First-principles data

We ran MACE-MPA-0 (machine-learned potential) on NaO3Br in P213 and found that its volume is 16 Å³ per atom. Experiment gives NaO3Br (P213) a volume of 15.09 Å³/atom (diffraction).

We ran GGA-PBE on LiCoAs in P4/nmm and found that its volume is 14 Å³ per atom.

We ran DFT-LDA on the (110) surface of AlSb in F-43m (10.8 Å film) and found that its mean distance to the nearest neighbour is 2.631 Å, its distance between the film's outermost nuclei is 9.135 Å and its shortest distance between two atoms is 2.611 Å.

When a (0001) thin film of Co3 Ta1 (thickness t ≈ 10 Å) is calculated with GGA-PBE, the density of states within about 0.2 eV of the Fermi level is 0.846 states/eV per atom, the spin polarisation near the Fermi level is -63.03 % and the largest spin moment on one atom is 1.086 μB.

We ran PBE+D3(BJ) on a 2D sheet of Pt3 S1 Se2 Te3 in P3m1 (number of layers: 2) (remark: doubtful) and found that its work function is 5.0 eV.

We ran GGA-PBEsol on Co1 Mn1(11-20) surface in P-6m2 (d_slab = 7.3 Å) (remark: doubtful) and found that its density of states within about 0.2 eV of the Fermi level is 2.026 states/eV per atom.

When neutral antisite selenium on the tellurium sublattice in Mo1 Se1 Te1 in P-6m2 (24 atoms per supercell, pure elements as reference) is calculated with rev-vdW-DF2, the formation energy is -0.7 eV.

We ran optB88-vdW on a 2D sheet of indium monoselenide in R3m (number of layers: 1) and found that its ionization potential is 6.2 eV.